Crystal & Symmetry & System & Method & Remark & Result & observed \\
\hline
antifluorite rubidium sulphide & - & (111)-oriented surface, 18.1 Å film & DFT-r2SCAN & - & E$_{surf}$ 0.18 J/m² & - \\
HfZr$_2$N$_3$ & C2/m & (010)-oriented surface, 14.4 Å film & optB88-vdW & - & electronic density of states near the Fermi level (within about 0.2 eV) 0.367 states/eV per atom & - \\
In$_2$Al$_2$P$_2$SbAs & Pm & - & PET-MAD-S 1.6 (machine-learned potential) & - & mixing energy relative to InAlPAs and InAlPSb in the R3m structure 8.966 meV atom⁻¹ & - \\
Mg$_3$NiO$_4$ & Pm$\bar{3}$m & - & DFT-PBE & not the ground state & a-axis length 4.227 angstrom; density 4.301 g/cm^3; average nearest-neighbour interatomic distance 2.113 angstrom; mean interatomic distance between nickel and its 6 nearest neighbouring atoms 2.113 angstrom & - \\
L10 NiPt & P4/mmm & (110) surface, 7.6 Å film & WC & - & net magnetization 0.51 μB per atom & - \\
Hf$_2$ZrCN$_2$ & I4mm & (110)-oriented surface, 4.5 Å film & PET-OMat-S (machine-learned potential) & - & E$_{surf}$ 1.41 J/m² & - \\
wurtzite SiGe & - & (10$\bar{1}$0)-oriented surface, 10.2 Å film, hydrogen-capped & DFT-PBEsol & - & distance between the slab's top and bottom atomic planes, not counting H 7.836 angstrom; closest contact distance among atoms other than hydrogen 2.391 angstrom & - \\
NbMoW$_2$Se$_8$ & Pmm2 & - & DFT-r2SCAN & doubtful: it includes the strain energy of another functional's geometry & mixing energy relative to NbW$_3$Se$_8$ and NbMo$_3$Se$_8$ in the Pmm2 structure 1.324 meV atom⁻¹ & - \\
alpha-GeSe & Pnma & sheet, 1 layer & PBE0@PBE & - & E$_{vac}$ − E$_{CBM}$ 2.85 eV & GeSe (Pnma): electron affinity = 4.27 eV (ionisation energy less the band gap) \\
W$_3$MoO$_{12}$ & P4mm & V$_\text{W}^{×}$ center (site 2 of 3), 32-atom cell, from the pure elements & revPBE & doubtful: it includes the strain energy of another functional's geometry & E$_{form}$ 16.83 eV & - \\
MnP-type platinum silicide & - & - & DFT-PBEsol & - & electronic density of states near the Fermi level (within about 0.4 eV) 0.249 states/eV per atom & - \\
Al$_2$AsSb & Cm & - & DFT-PBEsol & - & V/N 26.0 A^3/atom & - \\
Al2Cu & Immm & (001) surface, 8.3 Å film & DFT-PBE & - & WF 4.13 eV & - \\
Al₂GaInSb₄ & P3m1 & In_{Ga}×, 32-atom supercell, referenced to the pure elements & DFT-PBE & - & E$_{form}$ 0.11 eV & - \\
BiSbSeTe$_2$ & R3m & - & PET-OMat-S+D3(BJ) (machine-learned potential) & - & c$_{44}$ 31.31 GPa & - \\
SnGe9 & R3m & - & DFT-PBEsol & - & a-axis length 4.080 angstrom; c-axis length 49.98 angstrom & - \\
Cd$_3$SeTe$_2$ & P31m & - & DFT-r2SCAN & - & calculated energy band gap 0.90 eV & - \\
GaSc$_3$O$_6$ & R$\bar{3}$ & V$_\text{Ga}^{×}$ center, 40-atom cell, from the pure elements & r²SCAN+D3(BJ)-ATM & doubtful: it includes the strain energy of another functional's geometry & E$_{form}$ 10.61 eV & - \\
Ga$_5$As$_3$Sb$_2$ & Cm & (010)-oriented surface, 8.4 Å film & SCAN & - & E$_{vac}$ − E$_{CBM}$ 3.97 eV & - \\
hcp technetium & P6$_3$/mmc & (0001)-oriented surface, 17.6 Å film & PET-OMat-S (machine-learned potential) & - & E$_{surf}$ 2.16 J/m² & - \\
lanthanum yttrium oxide & P3m1 & (11$\bar{2}$0)-oriented surface, 3.8 Å film & PET-OMat-S (machine-learned potential) & - & E$_{surf}$ 0.89 J/m² & - \\
Co$_3$NiFe$_4$ & Im$\bar{3}$m & Zn$_\text{Ni}$ center, 1 in 4 & DFT-PBE & - & energy of substitution 0.24 eV & - \\
tetragonal SZO & I4/mcm & - & DFT-PBE & - & E$_f$ -3.31 eV atom⁻¹ & SrZrO3 (Pnma): formation enthalpy = -1767.3 kJ/mol (298 K) \\
Mo$_3$IrO$_8$ & R$\bar{3}$ & V$_\text{Mo}^{×}$ center, 24-atom cell, from the pure elements & DFT-r2SCAN & doubtful: it includes the strain energy of another functional's geometry & E$_{form}$ 4.13 eV & - \\
FeCo4 & C2/m & (001) surface, 5.3 Å film & DFT-PBEsol & - & electronic density of states near the Fermi level (within about 0.2 eV) 1.127 states/eV per atom; DOS spin polarization near E$_F$ -66.21 %; largest on-site spin moment 2.427 Bohr magnetons & - \\
Ga4AlP2As3 & R3m & (11-20) surface, 7.8 Å film & DFT-r2SCAN & doubtful: it includes the strain energy of another functional's geometry & E$_{surf}$ 0.79 J/m² & - \\
Ni2GeSi & P21/m & - & PET-OMat-S (machine-learned potential) & without LO-TO splitting & top zone-centre optical mode 375 cm-1 & - \\
beta-cesium chloride & - & H$_\text{i}^{×}$ center, 32-atom cell & PBEsol0 & - & calculated maximum gap around the Fermi energy 4.779 eV; calculated highest occupied to lowest unoccupied eigenvalue gap 4.779 eV; total spin magnetic moment of the cell 1 Bohr magnetons; largest on-site spin moment 0.357 Bohr magnetons & undoped CsCl (Pm-3m): band gap = 8.4 eV (approximate, exciton absorption not clearly separated, optical absorption) \\
TaMo & Cmmm & (010)-oriented surface, 9.3 Å film & DFT-PBE & - & electronic density of states near the Fermi level (within about 0.2 eV) 0.807 states/eV per atom & - \\
SnSi2Ge3 & P3m1 & (11-20) surface, 4.1 Å film, hydrogen-capped & DFT-PBE & - & calculated energy band gap 1.92 eV & - \\
elemental silver & - & (110)-oriented surface, 5.7 Å film & DFT-PBE & - & E$_{surf}$ 0.89 J/m² & Ag (Fm-3m): mean surface energy = 1.14 J/m² \\
zirconium carbosulfide MAX phase & - & (11$\bar{2}$0)-oriented surface, 8.6 Å film & DFT-PBE & - & electronic density of states near the Fermi level (within about 0.2 eV) 0.506 states/eV per atom & - \\